Simulation summary

Ti₄MoC₄N (R-3m), sulfur at the nitrogen position, 1-in-4 replacement by r2SCAN-L -> electronic density of states near the Fermi level (within about 0.4 eV) 0.388 states/eV per atom
NbPdSi (110) surface (Pnma), thickness t = 8.1 Å by DFT-PBEsol -> surface energy σ 2.52 J m-2
W5Ag (Cmmm), (010) surface, 13.9 Å film by DFT-HSE06 -> electronic density of states near the Fermi level (within about 0.2 eV) 0.679 states/eV per atom
Rb2MnF5 (P4/mmm) by LDA+U (remark: not the ground state) -> magnetic moment per atom 0.50 μB per atom
CaTlBr₃, sodium at the calcium position in a sheet, 1-in-6 replacement by DFT-PBEsol (remark: doubtful) -> electron affinity 5.84 eV
Mo₅Ag (C2/m) by DFT-PBEsol -> V/N 15.5 Å³/atom
K₂Li₂PbO₄ (C2/m), neutral potassium vacancy, 27-atom host supercell, chemical potentials taken from the elemental phases by DFT-PBEsol -> E_form 3.42 eV
ferric phosphate (C2), germanium at the phosphorus position, 1-in-4 replacement by DFT-r2SCAN -> calculated largest gap near EF 2.075 eV, calculated E_LUMO − E_HOMO 0.000 eV
Sc₂ZnAl₂ (P4/mbm) by PET-OMat-S (machine-learned potential) -> ΔEf -0.40 eV per atom
Y3Sc3In2N8 (Pm), neutral Y interstitial, 32-atom cell by DFT-PBEsol -> calculated largest gap near EF 0.692 eV, calculated E_LUMO − E_HOMO 0.000 eV
TiNb₃CN₃ (Pm-3m), phosphorus at the carbon position, 1-in-4 replacement by DFT-r2SCAN -> length of lattice vector a 4.447 angstrom, average nearest-neighbor distance at the 6-coordinate dopant site 2.429 angstrom, volume change per atom 3.737 %
TaGa₂Al, film, in (100) orientation,, thickness ≈ 11 Å, indexed as {110} in the underlying tetragonal cell, Cd substituted for the outermost Al by DFT-HSE06 -> electronic density of states near the Fermi level (within about 0.2 eV) 0.370 states/eV per atom
ordered TaAs₀.₄P₀.₆ (P-6m2), aluminum at the arsenic position, 1-in-6 replacement by DFT-r2SCAN -> length of lattice vector a 3.320 angstrom, unit-cell edge length c 17.16 angstrom, average nearest-neighbor distance at the 6-coordinate dopant site 2.693 angstrom, volume change per atom -0.049 %
Pd₂Au₄In₃ (001) surface (C2/c), thickness t = 10.2 Å by DFT-r2SCAN -> nearest-neighbor distance averaged over all atoms 2.728 angstrom, film thickness t from the outermost nuclear positions 9.799 angstrom, shortest interatomic contact 2.659 angstrom
γ′-trinickel aluminide (Pm-3m), lithium at the aluminum position, 1-in-8 replacement by DFT-r2SCAN -> electronic density of states near the Fermi level (within about 0.4 eV) 0.643 states/eV per atom, spin polarisation near the Fermi level -50.84 %, net magnetic moment of the simulation cell (spin only) 8.255 Bohr magnetons, largest on-site spin moment 0.421 Bohr magnetons
Ba₄Zn₂In (R-3m) by r2SCAN+SOC -> electronic density of states near the Fermi level (within about 0.2 eV) 0.851 states/eV per atom
TiTa₂WN₄ (P3m1) by DFT-PBEsol -> electronic density of states near the Fermi level (within about 0.4 eV) 0.251 states/eV per atom
Ta₃S₄ (P6₃/m) by PET-OMat-S (machine-learned potential) -> V/N 19.4 Å³/atom
ordered BaZr₀.₅Ti₀.₅O₃ (Fm-3m), vanadium at the titanium position, 1-in-4 replacement by DFT-PBEsol -> calculated largest gap near EF 1.700 eV, calculated E_LUMO − E_HOMO 0.000 eV; vs experimental value: undoped BaZr0.5Ti0.5O3 (alloy, Pm-3m): band gap = 3.3 eV (diffuse reflectance)
SrTl₂O₂ (R-3m), indium at the thallium position, 1-in-14 replacement by PET-OMat-S+D3(BJ) (machine-learned potential) -> energy of substitution -0.11 eV
Cd3STe2 (P3m1), (11-20) surface, 11.1 Å film by DFT-PBEsol -> electron affinity 4.16 eV
Sr₄Bi₂O (100) surface (I4mm), thickness t = 12.4 Å by DFT (LDA) (remark: doubtful: it includes the strain energy of another functional's geometry) -> surface energy σ 0.89 J m-2
GeSiC2 (Ama2), (100) surface, 7.9 Å film by rMS-RPBEl -> electron affinity 4.46 eV
LaSc5Rh4 (P4/mmm), (110) surface, 9.1 Å film by DFT-r2SCAN -> surface energy σ 1.41 J m-2
Gd₃YSc₄O₁₂ (Pm) by SevenNet-l3i5+D3(BJ) (machine-learned potential) -> B0 164 GPa
Ti₅Ir₆Zn (001) surface (Immm), thickness t = 12.3 Å by HSE12s -> calculated band gap 0.00 eV
CsK₂OsO₄ (100) surface (I-4m2), thickness t = 6.4 Å by DFT-r2SCAN -> calculated band gap 0.40 eV
ThPd₂Ge₂, film, in (100) orientation,, ca. 8 Å thick, outermost germanium exchanged for gallium by DFT-r2SCAN -> work function Φ 4.12 eV
Au₂Cu₃InSn₆ (11-20) surface (R-3), thickness t = 11.2 Å by DFT-HSE06 -> electronic density of states near the Fermi level (within about 0.2 eV) 0.272 states/eV per atom
NbSnS₂Se₂ (P-3m1), vanadium at the tin position, 1-in-4 replacement by DFT-HSE06 -> electronic density of states near the Fermi level (within about 0.4 eV) 0.222 states/eV per atom, largest on-site spin moment 1.799 Bohr magnetons
Ca2Bi3 (C2/m), (110) surface, 12.0 Å film by DFT-HSE06 -> electronic density of states near the Fermi level (within about 0.2 eV) 0.389 states/eV per atom
RaSnF₆ (11-20) surface (R-3), thickness t = 3.8 Å by DFT-r2SCAN -> electron affinity 2.95 eV